Calculated properties

GGA-PBEsol run on ZrGeSi2O8 (I-4), +1.5% biaxial strain in the (001) plane finished: cell parameter a = 4.650 angstrom, c lattice constant = 10.56 angstrom, ρ_calc = 5.064 g/cc, mean nearest-neighbour distance = 1.734 angstrom, shortest Ge–neighbor distance in the first coordination shell = 1.959 angstrom, distance from Ge to its farthest first-shell neighbor = 1.959 angstrom
PET-OMat-S (machine-learned potential) run on Zn2MnGe2 (Imm2) finished: formation enthalpy = 0.2 eV atom⁻¹
WC run on ordered Mg₀.₅Zn₀.₅Se (No. 166) finished: calculated direct gap Eg,dir = 0.583 eV
GW (G0W0 from PBE) run on GaAl₂PAs₂ (No. 156), pressurized to 0.5 GPa finished: calculated direct gap Eg,dir = 2.076 eV
GGA-PBEsol run on CdHgZn3Te5 (Cm), +3% uniaxial strain along [001], other dimensions held finished: CBM effective mass = 0.04 m0
SevenNet-l3i5 (machine-learned potential) run on Sn₂CO₆ (No. 21) (remark: without LO-TO splitting) finished: highest-frequency Γ mode without LO–TO splitting = 1071 cm-1
r²SCAN+rVV10 run on lead scandium tantalum oxide (No. 25) (remark: doubtful) finished: harmonic mean of the directional hole effective masses = 0.557 m0
LDA run on chromium(III) nitride (No. 139), +1.2% (001) biaxial strain (remark: doubtful: the average over energy may be far from the value at the Fermi level itself, and can even change the other way) finished: D(E) averaged from about 0.4 eV below to about 0.4 eV above EF = 0.783 states/eV per atom
PBE+D3 run on wurtzite gallium monophosphide (No. 186) finished: calculated E_gap = 1.3 eV; vs observed: GaP (P63mc): band gap = 2.19 eV (nanostructure, film, 10 K, photoluminescence excitation)
GGA-PBE run on Ni₃InBi (No. 187) finished: cell parameter a = 4.310 angstrom, c lattice constant = 5.200 angstrom, ρ_calc = 9.921 g/cc, mean nearest-neighbour distance = 2.543 angstrom
GW (G0W0 from LDA) run on hexagonal diamond elemental silicon finished: calculated direct gap Eg,dir = 1.541 eV; vs observed: Si (diamond, Fd-3m): smallest direct gap = 3.4 eV (approximate)
PET-OMat-S (machine-learned potential) run on ordered In₀.₅Ga₀.₂₅Al₀.₂₅N (No. 40) finished: energy relative to the ordered I4̄ structure = 26.94 meV per atom
GGA-PBEsol run on FeNiB (Ima2), at 4 GPa finished: D(E) averaged from about 0.2 eV below to about 0.2 eV above EF = 0.786 states/eV per atom, near-EF spin polarization = -33.17 %, maximum spin magnetic moment on a single atom = 1.783 μ_B
PBE0 run on CsBa₂PCl₂ (No. 187) finished: calculated direct gap Eg,dir = 2.733 eV
GGA-PBE run on C49-titanium disilicide, uniaxially strained by +1.5% along [010] finished: D(E) averaged from about 0.2 eV below to about 0.2 eV above EF = 0.262 states/eV per atom
r²SCAN run on In4Al2B2Sb3As5 (Amm2), +2.25% shear strain between [100] and [010] finished: mean nearest-neighbour distance = 2.381 angstrom, shortest Al–neighbor distance in the first coordination shell = 2.449 angstrom, distance from Al to its farthest first-shell neighbor = 2.619 angstrom
GGA-PBEsol run on RbAgO (No. 139), starting from the I4̄m2 structure finished: total energy with respect to the I4/mmm structure = 0.00 meV per atom
rev-vdW-DF2 run on Ge₂Ga₂S₅ (No. 164) finished: volume = 19 A^3/atom
BLYP run on zinc-blende SnC (F-43m), -1.6% uniaxial strain along [110] finished: calculated direct gap Eg,dir = 0.257 eV
PBE+D3(BJ) run on W₂ZrS₆ (No. 156) finished: ρ_calc = 6.512 g/cc, mean nearest-neighbour distance = 2.457 angstrom, cell parameter a = 3.271 angstrom, c lattice constant = 17.93 angstrom, average of the 6 shortest interatomic distances from the Zr site = 2.510 angstrom
GGA-PBE run on β-quartz silicon(IV) oxide, +1.5% (112̄0) biaxial strain (remark: doubtful) finished: strain energy Es = 3.865 meV per atom
PET-OMAD-S (machine-learned potential) run on Ta3NbCN3 (Cm) (remark: without LO-TO splitting) finished: highest-frequency Γ mode without LO–TO splitting = 665 cm-1
GGA-PBEsol run on TiSiC₂ (No. 156), uniaxially strained by -1.6% along [112̄0] finished: cell parameter a = 3.185 angstrom, c lattice constant = 15.91 angstrom, ρ_calc = 3.602 g/cc, mean nearest-neighbour distance = 1.932 angstrom, shortest Ti–neighbor distance in the first coordination shell = 1.975 angstrom, distance from Ti to its farthest first-shell neighbor = 2.071 angstrom
GGA-PBEsol run on CdZn₂SSe₂ (No. 156), pressurized to 1 GPa finished: volume = 23 A^3/atom
MACE-MPA-0 (machine-learned potential) run on GeZrO₄ (No. 7) finished: formation enthalpy = -2.6 eV atom⁻¹
GGA-PBEsol run on Mg₃SeTe₂ (No. 156) finished: calculated direct gap Eg,dir = 1.762 eV
GGA-PBEsol run on ordered In₀.₅Ga₀.₅Sb (No. 156) finished: volume = 32 A^3/atom
PET-OMat-S (machine-learned potential) run on W₂MoO₉ (No. 65), +3% (010) biaxial strain finished: strain energy Es = 36.34 meV per atom, mean in-plane stress (negative in compression) = 11.74 GPa
PET-OMat-S+D3(BJ) (machine-learned potential) run on MoSeTe (No. 160), +2.25% shear, axes [11̄00] and [112̄0] finished: strain energy Es = 1.952 meV per atom, shearing stress = 1.264 GPa
PW91 run on CoCu (No. 187) finished: total magnetic moment per atom = 0.8 μB/atom
PET-MAD-S 1.6 (machine-learned potential) run on CuAu-I ordered In₀.₅Ga₀.₅As (No. 115) (remark: without LO-TO splitting) finished: highest-frequency Γ mode without LO–TO splitting = 240 cm-1
revPBE run on SiC7 (P-43m) finished: harmonic mean of the directional hole effective masses = 0.407 m0